First-principles data

formula & symmetry & experiment & theory & theoretical widest gap near the Fermi level [eV] & theoretical gap between filled and empty levels [eV] \\
\hline
zinc-blende boron phosphide & F$\bar{4}$3m, No. 216 & band gap 2.0 eV (300 K) & LAK & 1.747 & 1.747 \\